Simulation summary

[GW (G0W0@PBE)] rhombohedral BaO3Ti (remark: doubtful: the step to a band edge, which was taken from another method's bands, may not hold here): calculated smallest direct gap = 4.262 eV [expt.: BaO3Ti (P4mm): smallest direct gap = 3.05 eV (298 K, optical absorption)]
[PBE+D3(BJ)] KSbN2O8 [R-3], +3% biaxial strain in the (0001) plane: calculated smallest direct gap = 2.060 eV
[DFT (PBE)] HfO6Sr2Zr [Amm2, orthorhombic]: calculated smallest direct gap = 3.913 eV
[hybrid DFT (HSE06)] MgO5Zn4 [R-3m, rhombohedral]: calculated smallest direct gap = 3.174 eV [expt.: Zn0.8Mg0.2O (alloy, Fm-3m): smallest direct gap = 4.73 eV (film, abstract says band gap)]